DFT results

Task: estimate the DFT (r2SCAN) result for Sc2PdBaO6 [P63/mcm, No. 193].
Answer: formation energy from the elements -2.7 eV/atom

Q: What does r2SCAN+rVV10 give for AlLiHO [Cm, No. 8]?
A: The formation energy from the elements is -1.6 eV/atom.

Q: What does DFT (r2SCAN) give for La6Mg5Ti5O24 [P-1]?
A: The formation energy from the elements is -3.4 eV/atom.

Task: estimate the r2SCAN+U result for V2ZrO5 [Cc, No. 9].
Answer: formation energy from the elements -3.0 eV/atom

Task: estimate the DFT (r2SCAN) result for Ga3La7 [P63mc, No. 186].
Answer: formation energy from the elements -0.4 eV/atom

Q: What does r2SCAN+rVV10 give for IrMgAs2Se6 [P21, No. 4]?
A: The formation energy from the elements is -0.4 eV/atom.

Q: What does DFT (r2SCAN) give for Nb2Ti2TlK3Te8 [P-3m1, No. 164]?
A: The formation energy from the elements is -0.8 eV/atom.

Q: What does DFT (r2SCAN) give for Al5BiP4 [P21]?
A: The formation energy from the elements is -0.6 eV/atom.

Q: What does DFT (r2SCAN) give for titanium disilicide [I41/amd, No. 141] (ISPIN = 1)?
A: The formation energy from the elements is -0.5 eV/atom.
When TiSi2 (Fddd) is measured, the formation enthalpy is -170.9 kJ/mol (powder, high-temperature calorimetry).

Q: What does r2SCAN+rVV10 give for SnTl4S3 [P21/c, No. 14]?
A: The formation energy from the elements is -0.4 eV/atom.

Q: What does DFT (r2SCAN) give for Sn3Hf [Pmma, No. 51]?
A: The formation energy from the elements is -0.2 eV/atom.

Q: What does r2SCAN+U give for Hf2NiO5 [P-1, No. 2]?
A: The formation energy from the elements is -3.1 eV/atom.